DFT results

As measured, ZnCN2 (I-42d) has a volume of 13.16 Å³/atom (293 K, diffraction). Calculations on zinc cyanamide (#166) with r2SCAN+rVV10 yield a volume of 10.5 Å³/atom. With r²SCAN, we obtain for Ag2CdSiO4 (I-4) a volume of 13.4 Å³/atom.